## SiGe [Pmm2, orthorhombic], +1.6% equibiaxial strain in (001)
Tersoff (force field) results
remark: without LO-TO splitting
highest optical phonon frequency at Γ: 490 cm⁻¹
observed: Si0.5Ge0.5 (diamond-type random alloy, Fd-3m): highest zone-centre phonon 490 cm⁻¹ (film, 300 K, Raman scattering)

## SnSi6Ge7 [R3m, rhombohedral]
GFN1-xTB (tight binding) results
remark: without LO-TO splitting
highest optical phonon frequency at Γ: 349 cm⁻¹

## Al2PAs [R3m, rhombohedral], [11-20] axis strained uniaxially by -1.5%
GFN1-xTB (tight binding) results
remark: without LO-TO splitting
highest optical phonon frequency at Γ: 395 cm⁻¹

## TiO2 (titanium dioxide) [Fm-3m, cubic], fixed ZrO2 cell
PBEsol results
remark: without LO-TO splitting
highest optical phonon frequency at Γ: 436 cm⁻¹
observed: unstrained TiO2 (rutile, P42/mnm): highest zone-centre phonon 826 cm⁻¹ (B2g, highest Raman-active mode)

## SbAlP2 [Cm, monoclinic]
MACE-MPA-0 (machine-learned potential) results
remark: without LO-TO splitting
highest optical phonon frequency at Γ: 380 cm⁻¹

## Ti2CSn MAX phase [P63/mmc]
PET-MAD-S 1.6 (machine-learned potential) results
remark: without LO-TO splitting
highest optical phonon frequency at Γ: 567 cm⁻¹

## VS2 (vanadium disulfide), 2D sheet
PBEsol results
remark: without LO-TO splitting
highest optical phonon frequency at Γ: 427 cm⁻¹

## MgCd2CuO4 [R3m]
CHGNet 0.3.0 (machine-learned potential) results
remark: without LO-TO splitting
highest optical phonon frequency at Γ: 500 cm⁻¹

## AgZn intermetallic [Pm-3m, cubic], fixed HfZn cell
LDA results
remark: without LO-TO splitting
highest optical phonon frequency at Γ: 108 cm⁻¹

## ZrSiC2 [P6_3mc, hexagonal]
PBEsol results
remark: without LO-TO splitting
highest optical phonon frequency at Γ: 821 cm⁻¹

## Pb2ZrNbO6 (lead zirconium niobium oxide) [Fm-3m, cubic]
SevenNet-0 (machine-learned potential) results
remark: without LO-TO splitting
highest optical phonon frequency at Γ: 747 cm⁻¹

## Sr2OTe [R-3m, rhombohedral]
PBE results
remark: without LO-TO splitting
highest optical phonon frequency at Γ: 238 cm⁻¹

## MgZnSe2 (magnesium zinc selenide) [P3m1, trigonal], +1.6% equibiaxial strain in (0001), other strain components zero
PBEsol+D3(BJ) results
remark: without LO-TO splitting
highest optical phonon frequency at Γ: 300 cm⁻¹

## NaAuTe [P63/mmc]
PBE+D3(BJ) results
remark: without LO-TO splitting
highest optical phonon frequency at Γ: 157 cm⁻¹

## Mg2AsH [P4/mmm, tetragonal]
PBE results
remark: without LO-TO splitting
highest optical phonon frequency at Γ: 826 cm⁻¹

## Si3C [R3m, rhombohedral], [0001] axis strained uniaxially by -3%
GFN1-xTB (tight binding) results
remark: doubtful: it relaxed to a cell whose proportions differ from the given one's by over 8%; without LO-TO splitting
highest optical phonon frequency at Γ: 676 cm⁻¹

## HfPtSn [F-43m]
r2SCAN results
remark: without LO-TO splitting
highest optical phonon frequency at Γ: 171 cm⁻¹

## antifluorite lithium telluride [Fm-3m, cubic], 6 GPa
r2SCAN results
remark: without LO-TO splitting
highest optical phonon frequency at Γ: 370 cm⁻¹

## LaScO3 (lanthanum scandate) [P2_1/m, monoclinic]
PBEsol results
remark: without LO-TO splitting
highest optical phonon frequency at Γ: 601 cm⁻¹

## KNbO3 (potassium niobate) [Pm-3m, cubic], [111] axis strained uniaxially by +2.4%
PET-MAD-S 1.6 (machine-learned potential) results
remark: without LO-TO splitting
highest optical phonon frequency at Γ: 456 cm⁻¹
observed: unstrained KNbO3 (cubic, Pm-3m): highest zone-centre phonon 815 cm⁻¹ (1180 K, LO3 mode, IR reflectance)

## InAl3O6 [R3]
SevenNet-0+D3(BJ) (machine-learned potential) results
remark: without LO-TO splitting
highest optical phonon frequency at Γ: 699 cm⁻¹

## alpha-gallium, -4.5% equibiaxial strain in (001)
PET-OMAD-S (machine-learned potential) results
remark: without LO-TO splitting
highest optical phonon frequency at Γ: 253 cm⁻¹
observed: unstrained Ga (Cmce): highest zone-centre phonon 246 cm⁻¹ (Raman scattering)

## HfSiO4 (hafnium silicate) [F-43m, cubic], [111] axis strained uniaxially by -1.2%
PBEsol results
remark: without LO-TO splitting
highest optical phonon frequency at Γ: 1076 cm⁻¹
observed: unstrained HfSiO4 (I41/amd): highest zone-centre phonon 1018 cm⁻¹ (Raman spectroscopy)

## CrMoO6 (chromium molybdenum oxide) [P4mm, tetragonal]
PBEsol results
remark: without LO-TO splitting
highest optical phonon frequency at Γ: 1048 cm⁻¹

## ZrGeO4 (zirconium germanate) [P-4m2, tetragonal]
PBE results
remark: without LO-TO splitting
highest optical phonon frequency at Γ: 675 cm⁻¹
observed: ZrGeO4 (I41/a): highest zone-centre phonon 802 cm⁻¹ (powder, Raman spectroscopy)

## Zn2SSe [P3m1, trigonal], -3% equibiaxial strain in (0001)
PBE results
remark: without LO-TO splitting
highest optical phonon frequency at Γ: 295 cm⁻¹

## Li2Na2TeSe [R3m, rhombohedral]
PBE results
remark: without LO-TO splitting
highest optical phonon frequency at Γ: 268 cm⁻¹

## RuSi2 (ruthenium silicide) [Fm-3m, cubic], fixed NiSi2 cell
MACE-MPA-0 (machine-learned potential) results
remark: without LO-TO splitting
highest optical phonon frequency at Γ: 378 cm⁻¹

## double perovskite MoZnBa2O6, 8 GPa
PBE results
remark: without LO-TO splitting
highest optical phonon frequency at Γ: 786 cm⁻¹
observed: MoZnBa2O6 (Fm-3m) at ambient pressure: highest zone-centre phonon 785 cm⁻¹ (powder, Raman)

## Ca3Cd8 [Im-3m]
MACE-MPA-0 (machine-learned potential) results
remark: without LO-TO splitting
highest optical phonon frequency at Γ: 156 cm⁻¹

## NaCuHfN2 (sodium copper hafnium nitride) [P-4m2, tetragonal]
PET-MAD-S 1.6 (machine-learned potential) results
remark: without LO-TO splitting
highest optical phonon frequency at Γ: 530 cm⁻¹

## SrLi [Pm-3m]
SevenNet-l3i5 (machine-learned potential) results
remark: without LO-TO splitting
highest optical phonon frequency at Γ: 210 cm⁻¹